Calculated properties

Compound & Space group & Case & Theory & Remark & Result & experiment \\
\hline
Tl3Hf4 & P6/mmm, #191 & - & DFT-PBE & - & calculated Eg 0.00 eV & - \\
(10-10) NiAs-type MoN surface & - & film thickness 5.0 Å & DFT-PBEsol & - & ⟨dNN⟩ 2.065 angstrom; distance between the top and bottom atomic planes of the slab 3.637 angstrom; minimum nearest-neighbour distance 2.065 angstrom & - \\
(010) ordered Mg0.75Zn0.25O surface & C2/m, #12 & film thickness 6.0 Å & PBEsol+D3(BJ) & - & ionization potential 4.53 eV & - \\
(110) zinc-blende ZnSe surface & - & film thickness 6.0 Å & BLYP+D3(BJ) & - & EA 3.43 eV & electron affinity = 4.12 eV ((110) face, photoemission ionisation energy minus band gap) \\
Rb2KCrF6 & Fm-3m & (110) surface, 6.3 Å film & DFT-PBE & - & specific surface energy 0.30 J m⁻² & - \\
BaNaP & P-62m, #189 & - & r2SCAN+D3(BJ)-ATM & - & average volume per atom 28.0 Å3/atom & volume = 28.37 Å³/atom (diffraction) \\
Ni3CoSi2 & P21/m, #11 & - & DFT-PBEsol & - & minimum nearest-neighbour distance 2.275 angstrom & - \\
SbAsO4 & P21/m, #11 & two-dimensional crystal, 2 monolayers & HSE06@PBE & - & EA 2.48 eV & - \\
La3Sn & Pm-3m & (111) surface, 5.8 Å film & DFT-PBE & - & work function φ 2.99 eV & - \\
In2BiSbTe6 & Cm, #8 & two-dimensional crystal, 1-layer-thick film & r2SCAN+rVV10 & doubtful & ionization potential 5.34 eV & - \\
AlGaInN3 & Imm2, #44 & point defect Si_In, substituted fraction x = 1/5 & PET-OMat-S+D3(BJ) (machine-learned potential) & - & ΔE_sub -2.31 eV & - \\
(101) CuO surface & P42/mmc, #131 & film thickness 7.7 Å & DFT-r2SCAN & - & mean density of states in a window of roughly ±0.2 eV centred on EF 0.691 states/eV per atom & - \\
Y2GeI2 & R-3m, #166 & - & MACE-MPA-0+D3(BJ) (machine-learned potential) & - & average volume per atom 31.4 Å3/atom & - \\
beta-InSe & - & two-dimensional crystal, 1-layer-thick film & PBE+D3(BJ) & - & ⟨dNN⟩ 2.662 angstrom; thickness excluding van der Waals radii 5.391 angstrom; a-axis lattice constant 4.027 angstrom & - \\
ordered PtGe0.25Si0.75 & Pm, #6 & - & DFT-PBEsol & - & E_f -0.67 eV/atom & - \\
(110) CsCl-type AgSc surface & - & film thickness 9.6 Å & DFT-PBEsol & - & work function φ 3.67 eV & - \\